First-principles data

When Cu₂OSe (Cmcm) is calculated with DFT-r2SCAN, the colour CIELAB (L*) is 77, the colour CIELAB (a*) is -4, the colour CIELAB (b*) is 8 and the colour CIELAB (C*) is 8.

We ran DFT-HSE06 on Ag₂SrO₂ (I4₁/amd) and found that its calculated least direct gap is 2.67 eV and its calculated band gap with spin-orbit coupling is 2.65 eV.

When dithorium tricarbide (Th₂C₃) (I-43d) is calculated with DFT-r2SCAN, the field gradient Vzz (Th) is -26.3 ×10²¹ V/m², the field gradient's asymmetry (Th) is 0.00, the quadrupole coupling size (Th) is 1981 MHz, the highest NQR line (Th) is 594 MHz, the field gradient Vzz (C) is 2.06 ×10²¹ V/m² and the field gradient's asymmetry (C) is 0.91.

We ran DFT-r2SCAN on Rh₄La₂Ge₃As (P-4m2) and found that its mean Bader charge (La) is 1.61 e, its mean Bader charge (Rh) is -0.73 e, its mean Bader charge (Ge) is 0.01 e and its mean Bader charge (As) is -0.31 e.

We ran DFT-r2SCAN on CaRh3Si2 (P6/mmm) and found that its colour CIELAB (L*) is 84, its colour CIELAB (a*) is -6, its colour CIELAB (b*) is 10 and its colour CIELAB (C*) is 12.

We ran r2SCAN+U on Al₂CoTeO₈ (Cmmm) and found that its hole mass (along b) is 1.4 m_e, its hole mass (along a) is 1.6 m_e and its hole mass (along c) is 1.8 m_e.

When SnGeOF₂ (C2/m) is calculated with r2SCAN+rVV10, the energy above hull is 85 meV/atom, the cohesive energy is 4.38 eV/atom, the density is 4.78 g/cm³ and the formation energy with spin-orbit coupling is -1.947 eV/atom.

When ZnY₄Ge₃ (Pmm2) is calculated with DFT-r2SCAN, the electrons per atom (filled shells, Ge 4p) is 3.1 and the band centre from the Fermi level (filled shells, Ge 4p) is -2.58 eV.

We ran DFT-r2SCAN on Mo₁₃W₂ (P-1) and found that its volume is 15.7 Å³/atom.

We ran r2SCAN+rVV10 on CdCu₂GeTe₂Se₂ (Fmm2) and found that its mean Bader charge (Cu) is 0.32 e, its mean Bader charge (Cd) is 0.68 e, its mean Bader charge (Ge) is 0.68 e, its mean Bader charge (Te) is -0.35 e and its mean Bader charge (Se) is -0.65 e.

We ran DFT-r2SCAN on InZn₄Rh₅ (P4/mmm) and found that its reflectance (450 nm) is 55 %, its reflectance (550 nm) is 52 %, its reflectance (633 nm) is 51 % and its reflectance (650 nm) is 51 %.

We ran r2SCAN shifted to the HSE06 gap on PdHgLi₂F₈ (Cmmm) and found that its onset of direct absorption at 1 per μm is 3.69 eV, its calculated onset above band gap is 0.48 eV, its onset of direct absorption at 10 per μm is 5.06 eV, its direct absorption at 589 nm is 0.00 per μm and its efficiency of an ideal solar cell 0.5 μm thick by direct absorption is 0.9 %.

When TaMn3Rh4 (P4/mmm) is calculated with DFT-r2SCAN, the electrons per atom (filled shells, Ta 5d) is 3.7, the band centre from the Fermi level (filled shells, Ta 5d) is -3.58 eV, the electrons per atom (filled shells, Mn 3d) is 5.5, the band centre from the Fermi level (filled shells, Mn 3d) is -2.85 eV, the electrons per atom (filled shells, Rh 4d) is 8.4 and the band centre from the Fermi level (filled shells, Rh 4d) is -3.00 eV.

When CaRuSb (P4/nmm) is calculated with DFT-r2SCAN, the states at the Fermi level per eV per atom of its element (Ca 3d) is 0.56, the states at the Fermi level per eV per atom of its element (Ru 4d) is 0.73, the states at the Fermi level per eV per atom of its element (Sb 5s) is 0.026 and the states at the Fermi level per eV per atom of its element (Sb 5p) is 0.33.

When CaIrGa5 (P4/mmm) is calculated with DFT-r2SCAN, the interband ε2 (0.5 eV) is 29, the interband ε2 (0.75 eV) is 33, the interband ε2 (1 eV) is 31, the interband ε2 (1.25 eV) is 35, the interband ε2 (1.5 eV) is 35 and the interband ε2 (2 eV) is 26.

When K₂CmF₆ (Immm) is calculated with DFT-r2SCAN, the other spins edge below the valence band top is 0.87 eV and the other spins edge above the conduction band bottom is 2.90 eV.

We ran DFT-r2SCAN on Zn₅Ag₅Ba₂ (Pmmm) and found that its colour CIELAB (L*) is 88, its colour CIELAB (a*) is 0.00, its colour CIELAB (b*) is 2 and its colour CIELAB (C*) is 2.

When Pd3Se4 (R-3m) is calculated with r2SCAN+rVV10, the colour CIELAB (L*) is 88, the colour CIELAB (a*) is -1, the colour CIELAB (b*) is 4 and the colour CIELAB (C*) is 4.

When ordered Cd₀.₂₅Zn₀.₇₅S (P-43m) is calculated with DFT-HSE06, the calculated band gap is 2.94 eV. As measured, Cd0.25Zn0.75S (alloy, P63mc) has a band gap of 3.2 eV (film, optical absorption).

We ran DFT-r2SCAN on TcNa₂F₇ (C2/c) and found that its distance to the next valence band of its spin is 0.00 eV.

When Cu₃SiTe₄ (I-42m) is calculated with r2SCAN+rVV10, the bulk modulus is 64 GPa.

We ran DFT-r2SCAN on molybdenum iron boride (Mo₂FeB₂) (P4/mbm) and found that its nearest neighbours (B–B) is 1.82 Å, its nearest neighbours (Mo–B) is 2.32 Å and its nearest neighbours (Fe–B) is 2.34 Å.

When scandium monosilicate (Sc₂SiO₅) (I4₁/amd) is calculated with DFT-r2SCAN, the distance to the next valence band is 0.00 eV.

We ran r2SCAN+U+rVV10 on VInRbBr₆ (P-31c) and found that its mean spins with what they induce (V) is 3 μB.